When monoclinic AlPS₂Te₂ [C2, monoclinic] (+3% biaxial strain parallel to (001), zero out-of-plane strain) is calculated with r2SCAN+D3(BJ), the calculated Eg (direct) is 0.874 eV. When tetragonal Al₃PAs₂ [I4̄m2, tetragonal] (+2.25% uniaxial strain parallel to [100]) is calculated with HSE06@PBE, the calculated Eg (direct) is 2.357 eV. When monoclinic ZnInGaTe₄ [C2, monoclinic] (+3% biaxial strain parallel to (001), zero out-of-plane strain) is calculated with PBEsol (remark: doubtful: it relaxed to a cell whose proportions differ from the given one's by over 8%), the hole effective mass mh* harmonically averaged over directions is 0.178 m_e, the strain energy per atom is 12.34 meV per atom and the mean in-plane normal stress in the tension-positive convention is 2.022 GPa. We ran r2SCAN+rVV10 on hexagonal ordered GaSe₀.₅S₀.₅ [P6̄m2, hexagonal] and found that its volume per atom is 23 A^3/atom. We ran PBE on HfCo2PdSi4 [Pm] (-1.5% biaxial strain in the (010) plane) and found that its d_max from Si to its first coordination shell is 3.057 Å and its out-of-plane strain normal to (010) is 2.189 %. Experiment gives NbSi2 (P6222) a volume of 14.60 Å³/atom (diffraction). We ran PET-MAD-S 1.6 (machine-learned potential) on C54 NbSi2 [Fddd] and found that its volume per atom is 15 A^3/atom. We ran PBEsol on L21 VCo₂Si and found that its density of states within about 0.2 eV of the Fermi energy is 1.017 states/eV per atom, its Fermi-surface average of vF is 1.911 10⁵ m/s, its spin polarization ratio near the Fermi energy is 22.72 % and its maximum local spin moment is 0.967 Bohr magnetons. We ran PBE on trigonal ordered Ge₀.₂₅Si₀.₇₅O₂ [P3, trigonal] (+2% biaxial strain parallel to (101̄0), zero out-of-plane strain) and found that its calculated Eg is 4.2 eV. We ran r2SCAN+D3(BJ) on trigonal Ga₄Te₂SeS [P3m1, trigonal] and found that its electron band mass is 0.16 m_e. We ran PET-OMat-S (machine-learned potential) on trigonal AuGaAlP₃ [P3m1, trigonal] and found that its elastic modulus C44 is 21.64 GPa. We ran PBE on cubic CoRh₂O₄ [Fd3̄m, cubic] and found that its volume per atom is 11 A^3/atom. We ran MACE-MPA-0 (machine-learned potential) on TaMoN2 [P63/mmc] (-0.75% biaxial strain in the (10-10) plane) and found that its volume per atom is 11 A^3/atom. When InSb (F-43m) is measured, the volume is 34.12 Å³/atom (diffraction). We ran PBEsol on wurtzite InSb and found that its volume per atom is 35 A^3/atom. We ran LDA on trigonal PbSi₃C₂Ge₂ [P3m1, trigonal] and found that its density of states within about 0.2 eV of the Fermi energy is 0.175 states/eV per atom. When rhombohedral ordered Mg₀.₅Zn₀.₅Se [R3m, rhombohedral] (+1.5% uniaxial strain parallel to [0001]) is calculated with PBEsol, the lattice parameter a is 4.067 Å, the unit-cell edge length c is 20.44 Å, the crystal density is 4.213 g/cm3, the ⟨dNN⟩ is 2.481 Å, the smallest first-neighbour distance of magnesium is 2.535 Å and the d_max from Mg to its first coordination shell is 2.597 Å. We ran SevenNet-l3i5 (machine-learned potential) on rhombohedral PbGeCSi [R3m, rhombohedral] and found that its bulk modulus B is 77 GPa. When hexagonal Ta₄Ru₂C₃N₃ [P6̄2m, hexagonal] is calculated with SevenNet-l3i5 (machine-learned potential), the lowest ω_opt(Γ) (< 0 if imaginary) is 62.21 1/cm. In experiments on Ni (Fm-3m), the Debye temperature is 375 K (coarse-grained). We ran LDA on gamma-Ni and found that its Debye temperature from elastic constants is 519.9 K. We ran AM05 on NbAl5 [P6322] (+0.8% uniaxial strain along [0001]) (remark: doubtful: the average over energy may be far from the value at the Fermi level itself, and can even change the other way) and found that its density of states within about 0.4 eV of the Fermi energy is 0.502 states/eV per atom. We ran PBEsol on tetragonal Ga₂BC₂ [I4/mmm, tetragonal] and found that its density of states within about 0.2 eV of the Fermi energy is 0.151 states/eV per atom. When B1 SiC is calculated with PET-MAD-S 1.6 (machine-learned potential), the energy relative to the R3m phase is 795.5 meV per atom. We ran PBE0@PBE on orthorhombic ordered Ge₀.₅Si₀.₅O₂ [Cmmm, orthorhombic] (ε_biax = +1.5% in the (001) plane) and found that its calculated Eg (direct) is 5.096 eV. When tetragonal PdCuAl₄ [P4/mmm, tetragonal] is calculated with SCAN (remark: doubtful: it includes the strain energy of another functional's geometry), the E_f is -0.4 eV per atom. We ran LDA on orthorhombic ordered Sn₀.₁₂₅Si₀.₈₇₅ [Amm2, orthorhombic] (1.5 GPa) and found that its volume per atom is 21 A^3/atom. When orthorhombic Hf₃VO₈ [Amm2, orthorhombic] is calculated with LDA, the E_f is -3.6 eV per atom. We ran PET-OMat-S (machine-learned potential) on tetragonal Ti₂Ag [I4/mmm, tetragonal] (+1.5% uniaxial strain parallel to [110]) (remark: without LO-TO splitting) and found that its highest-frequency Γ mode without LO–TO splitting is 284 1/cm. When Na6CdCl8 [Fm-3m] is calculated with WC, the calculated Eg is 4.0 eV. When WMoSe2Te2 [P3m1] is calculated with HSE06, the calculated Eg (direct) is 0.943 eV. We ran GW (G0W0 from PBE) on monoclinic B₃N₂As [Cm, monoclinic] and found that its calculated Eg is 1.3 eV. When Li (Im-3m) is measured, the C44 is 8.8 GPa (300 K) and the Poisson's ratio is 0.3734 (298 K, quasi-isotropic). We ran optB88-vdW on Li [Im-3m] and found that its elastic modulus C44 is 11.71 GPa and its VRH Poisson's ratio is 0.334. When orthorhombic CsGaSeTe [Pmm2, orthorhombic] is calculated with LDA, the calculated Eg is 0.0 eV. When Mg6P3As [R-3m] is calculated with PET-OMAD-S (machine-learned potential), the elastic modulus C44 is 41.48 GPa.